We ran r2SCAN+rVV10 on C16H4F10N4 (P-1) (at 1 GPa) and found that its cell volume per atom is 9.8 Å³/atom. Measurements on C16H4F10N4 (P-1) at ambient pressure find a volume of 10.82 Å³/atom (100 K, diffraction).
When SrAg₂GeO₄ (I222, No. 23) is calculated with r²SCAN, the cell volume per atom is 14.7 Å³/atom.
We ran HSE on SrAuBi (P-6m2) and found that its cell volume per atom is 30.8 Å³/atom. In experiments on SrAuBi (P63/mmc), the volume is 28.80 Å³/atom (diffraction).
We ran r2SCAN+D3(BJ) on dehydroxylated pyrophyllite (Al₂Si₄O₁₁) (P1̄, No. 2) and found that its cell volume per atom is 12.8 Å³/atom. As measured, it has a volume of 13.02 Å³/atom (diffraction).
When SnWSe4 (P2/m) is calculated with rev-vdW-DF2, the cell volume per atom is 24.0 Å³/atom.
When Pb2Ga2O5 (Immm) is calculated with SevenNet-l3i5 (machine-learned potential), the cell volume per atom is 22.3 Å³/atom.
When NbSn₂ (Fddd, No. 70) (+1.6% isotropic strain within the (001) plane) is calculated with r²SCAN, the cell volume per atom is 23.0 Å³/atom. Measurements on unstrained NbSn2 (Fddd) find a volume of 22.19 Å³/atom (diffraction).
When W2Pt2AlCu (P21/m) (-3% biaxial strain in the (001) plane) is calculated with r²SCAN, the cell volume per atom is 14.3 Å³/atom.
We ran rVV10 on V2MoTe6 (C2/m) (+1.5% uniaxial strain along [100]) and found that its cell volume per atom is 26.3 Å³/atom.
We ran r²SCAN on Zr2PtNiSi4 (Cmc21) (Cmc21 order with 100% unlike pairs) and found that its cell volume per atom is 15.9 Å³/atom.
We ran GGA-PBEsol on KLiZn₃O₄ (Cm, No. 8) and found that its cell volume per atom is 12.3 Å³/atom.
When Ta2W5 (C2/m) is calculated with mBEEF, the cell volume per atom is 15.9 Å³/atom.
We ran PET-MAD-S 1.6 (machine-learned potential) on Zr₄TiTaN₆ (Amm2, No. 38) (-2% isotropic strain within the (100) plane) and found that its cell volume per atom is 11.0 Å³/atom.
When HfTiMoS₆ (R3, No. 146) is calculated with DFT-LDA (remark: doubtful), the cell volume per atom is 17.7 Å³/atom.
When YLuCd₂P₂O₂ (P2/m, No. 10) is calculated with GGA-PBEsol, the cell volume per atom is 17.6 Å³/atom.
When Cd₃HgS₄ (Amm2, No. 38) (-0.75% isotropic strain within the (010) plane) is calculated with r²SCAN, the cell volume per atom is 26.8 Å³/atom.
When ZrPt₃Ge₄ (Pm, No. 6) is calculated with MACE-MPA-0 (machine-learned potential), the cell volume per atom is 17.7 Å³/atom.
We ran rigid-ion Morse (force field) on BaCu₂O₂ (I4₁/amd, No. 141) (remark: doubtful: it relaxed to a cell whose proportions differ from the given one's by over 8%) and found that its cell volume per atom is 16.1 Å³/atom. In the lab, it shows a volume of 16.48 Å³/atom (diffraction).
We ran GGA-PBEsol on Ba4ZnO5 (I4) and found that its cell volume per atom is 19.0 Å³/atom.
When Ti2Sb2TeSe (Imm2) (at 1 GPa) is calculated with GGA-PBEsol, the cell volume per atom is 21.2 Å³/atom.
We ran HSEsol on W₄CuAgGa₂ (Pm, No. 6) (+3% isotropic strain within the (001) plane) and found that its cell volume per atom is 15.6 Å³/atom.
We ran GGA-PBEsol on Ba₂YZrO₆ (C2/m, No. 12) (+0.75% isotropic strain within the (010) plane) and found that its cell volume per atom is 15.6 Å³/atom.
When In₈AlGaAs₁₀ (Cm, No. 8) (-2% strain applied along the [010] axis) is calculated with r²SCAN, the cell volume per atom is 27.0 Å³/atom.
We ran r²SCAN on In₆AlAs₂Bi₅ (Cm, No. 8) and found that its cell volume per atom is 34.4 Å³/atom.
When Mn5FeC2 (Pmn21) (at 6 GPa) is calculated with SevenNet-l3i5 (machine-learned potential), the cell volume per atom is 9.0 Å³/atom.
When Cd₃MgS₂Se₂ (Cmmm, No. 65) (-0.5% strain applied along the [010] axis) is calculated with r²SCAN, the cell volume per atom is 21.1 Å³/atom.
We ran r²SCAN on Na₃NbSe₂Te₂ (Fmm2, No. 42) and found that its cell volume per atom is 29.5 Å³/atom.
We ran TPSS on magnesium orthogermanate (C2/m, No. 12) and found that its cell volume per atom is 10.2 Å³/atom. In the lab, Mg2GeO4 (Fd-3m) shows a volume of 10.01 Å³/atom (diffraction).
When Ba₃Lu₂Se₆ (I4/mmm, No. 139) is calculated with r²SCAN, the cell volume per atom is 33.1 Å³/atom.
We ran r2SCAN+rVV10 on HfMoZr₄N₆ (Pm, No. 6) and found that its cell volume per atom is 11.6 Å³/atom.
We ran r²SCAN on Si7C (Pm) (at 2.5 GPa) and found that its cell volume per atom is 16.9 Å³/atom.
We ran PET-OMat-S (machine-learned potential) on MnPd₅As (P4/mmm, No. 123) (-3% isotropic strain within the (001) plane) (remark: not the ground state) and found that its cell volume per atom is 15.5 Å³/atom.